DFT results

PbS (Cmcm)
functional: GGA-PBE
ΔHf: -0.51 eV per atom
observed: PbS (Fm-3m): formation enthalpy -100.4 kJ/mol (298 K)

Ba3O9Y4 (R32, rhombohedral), temperature: 1200
functional: PET-MAD corrected by r2SCAN
mean αL (300–1200 K) from MD with a DFT-corrected interatomic potential: 11.5 10⁻⁶/K
magnitude of the mean linear thermal expansion coefficient from 300 to 1200 K: 11.5 10⁻⁶/K

AcClO (P4/nmm, tetragonal)
functional: HSE
computed Eg (direct): 5.82 eV

CsK(OH)2·6H2O (Amm2, orthorhombic)
functional: r2SCAN+rVV10
ΔHf: -1.19 eV per atom

NaCrAs (Pnma)
functional: r2SCAN+rVV10
mass density: 4.25 g/cc
formation energy with respect to competing phases: 27 meV/atom
cohesive energy: 3.05 eV per atom
total DOS at the Fermi energy: 0.28 per eV per atom

BiClCs2F4 (Amm2, orthorhombic)
functional: r²SCAN
mass density: 5.15 g/cc
formation energy with respect to competing phases: 21 meV/atom
cohesive energy: 3.67 eV per atom

HgPt(CN)2 (Aem2)
functional: r2SCAN+rVV10
ΔHf: 0.24 eV per atom

Mn4NaO8 (F-43m, cubic)
functional: r²SCAN
ΔHf: -1.96 eV per atom

Cs2TlRuF6 (Fm-3m)
functional: r²SCAN
K0: 41 GPa

GdSi8Th2Yb (P6/mmm, hexagonal)
functional: r²SCAN
volume per atom: 19.5 Å³ per atom

Tl2HgO2 (P21/c)
functional: rev-vdW-DF2
volume per atom: 22.9 Å³ per atom

CoCs2O4Zn (Cmc2_1, orthorhombic)
functional: r²SCAN
mass density: 4.88 g/cc
formation energy with respect to competing phases: 37 meV/atom
cohesive energy: 3.84 eV per atom

L21 Fe2GaTi
functional: GGA-PBE
maximum local magnetic moment: 0.61 Bohr magnetons
magnetization: 0.21 T
spin polarization ratio at the Fermi energy (absolute value): 87 %

CoTe3Th (Cmcm, orthorhombic)
functional: r²SCAN
magnetic moment per atom: 0.20 μB per atom

ilmenite-type MgGeO3 (R-3)
functional: G0W0 with the Bethe-Salpeter equation (from r2SCAN)
lowest direct exciton energy (G0W0+BSE): 6.70 eV
computed exciton binding energy included in the optical gap: 0.41 eV

F3V (Fd-3m, cubic)
functional: r²SCAN
mass density: 2.58 g/cc
observed: F3V (R-3c): density 3.363 g/cm³ (292 K)

B2Ir2Ru (R3m, rhombohedral)
functional: GGA-PBE
ΔHf: -0.20 eV per atom

AsO4Sb (P2_1/m, monoclinic)
functional: r2SCAN+D4
Sb s character of the valence band edge: 25 %

Ti2V2O9 (I4/m)
functional: r²SCAN
volume per atom: 20.2 Å³ per atom

Cl2Hg3Se2 (I2_13, cubic)
functional: HSE06+D3
magnetic moment per atom: 0.00 μB per atom

Ge4Pt4Ti3 (P-43m, cubic)
functional: r²SCAN
remark: the magnetic order is undecided
magnetic moment per atom: 0.05 μB per atom

CuF5Ni (C2/c, monoclinic)
functional: r2SCAN+U
maximum local magnetic moment: 1.68 Bohr magnetons
magnetization: 0.00 T
magnetic energy difference ΔE = E_other − EFM (lowest-energy other order): -3 meV per magnetic atom

ilmenite-type Cl3MnNa
functional: r2SCAN+U
current spin polarization along the optimal direction: 0.0 %
maximum altermagnetic spin splitting: 0.00 eV
average AM spin splitting: 0.000 eV

Cd3As2 (I-42d)
functional: r2SCAN+rVV10
computed E_gap: 0.00 eV
observed: Cd3As2 (I41/acd): optical gap 0.08 eV (5 K, infrared reflectivity)

Ba2NbO6Tl (Fm-3m, cubic)
functional: r²SCAN
mass density: 7.40 g/cc
formation energy with respect to competing phases: -25 meV/atom
cohesive energy: 5.56 eV per atom

CoO6V2 (C2/c, monoclinic)
functional: r2SCAN+U
computed Eg (direct): 2.48 eV

CoGa2Te4 (I-4, tetragonal)
functional: r²SCAN
magnetic moment per atom: 0.00 μB per atom

ClCoO3Sr2 (P2_1/m, monoclinic)
functional: r2SCAN+U
maximum local magnetic moment: 2.78 Bohr magnetons
observed: ClCoO3Sr2 (P4/nmm): ordered moment 2.82 μB (for Co, at 3 K, by neutron diffraction, on a powder)

ScMg2Ni (Cmcm)
functional: GGA-PBE
mass density: 3.28 g/cc
formation energy with respect to competing phases: 44 meV/atom
cohesive energy: 3.18 eV per atom
total DOS at the Fermi energy: 0.76 per eV per atom

cubic CsLiMoO4
functional: HSE
magnetic moment per atom: 0.00 μB per atom

Sr2MnO2Cl2 (I4/mmm)
functional: r2SCAN+rVV10
maximum local magnetic moment: 3.95 Bohr magnetons
magnetization: 0.00 T
magnetic energy difference ΔE = E_other − EFM (lowest-energy other order): -89 meV per magnetic atom

NbCl (P63/m)
functional: r2SCAN+rVV10
volume per atom: 22.8 Å³ per atom